C8H6O4 in P-1, #2, pressure: 4 GPa
functional: rVV10
mean atomic volume: 8.0 Å^3/atom
observed: C8H6O4 (P-1) at ambient pressure: volume 9.85 Å³/atom (298 K, diffraction)

NbMoAuAl5 in Pmm2, #25
functional: r2SCAN-L
density of states N(E) averaged over approximately EF ± 0.2 eV: 0.336 states/eV per atom

Ti3VO8 in Immm, #71, +1.5% isotropic strain within the (100) plane
functional: GGA-PBEsol
magnetic moment: 0.08 μ_B/atom

MgPd5Cu2 in I4/mmm, #139
functional: r²SCAN
mean atomic volume: 14.2 Å^3/atom

AcLaTl2Te3Se in Cm, #8, ordered, space group Cm, 50% unlike pairs
functional: HSE
computed Eg: 1.75 eV

Nb2SbO7F in Cmmm
functional: DFT-LDA
directional harmonic mean hole mass ⟨1/mh*⟩⁻¹: 2.263 m₀

Ru4PtGa5 in P4/mmm, #123
functional: PET-MAD-S 1.6 (machine-learned potential)
stiffness matrix element C44: 72.01 GPa
Poisson's ratio νH in the Hill approximation: 0.328
longitudinal sound speed in the polycrystalline material: 4.969 km/s
polycrystalline transverse sound velocity: 2.515 km/s
elastic Debye temperature θD: 350.8 K

Hf2Zr2SSe7 in P3m1, -1.5% biaxial strain in the (0001) plane
functional: r2SCAN+rVV10
relative change in the (0001) interplanar spacing: 0.707 %

TaV3B4 in P-1, #2
functional: BEEF-vdW
remark: doubtful: it includes the strain energy of another functional's geometry
E_form: -0.80 eV atom⁻¹

C8H9N3O2S2 in P-1, #2
functional: r2SCAN+D3(BJ)
compression modulus: 14 GPa

HfTi3P2 in I4mm, #107
functional: GGA-PBEsol
compression modulus: 167 GPa

InGaS3 in P61
functional: r²SCAN
directional harmonic mean hole mass ⟨1/mh*⟩⁻¹: 1.991 m₀

Ca2SnSiP4 in I-4, #82
functional: HSE
theoretical density: 3.022 g/cm³
avg. NN distance rNN: 2.427 Å
a: 6.706 Å
c lattice constant: 8.575 Å
⟨d⟩ from the Ca site to its 4 NNs: 2.889 Å

Pd10CdGaAs2 in Pmmm, #47, -1% isotropic strain within the (100) plane
functional: GGA-PBEsol
density of states N(E) averaged over approximately EF ± 0.4 eV: 0.336 states/eV per atom
E(ε) − E(0): 2.044 meV per atom
average of the two in-plane principal stresses (tension taken as positive): -2.098 GPa

ZrGeO4 in I41/amd
functional: GGA-PBEsol
computed min. direct gap: 4.276 eV

CoAuCu2In8 in I4/mmm, #139
functional: AM05
remark: doubtful: it includes the strain energy of another functional's geometry
E_form: 0.01 eV atom⁻¹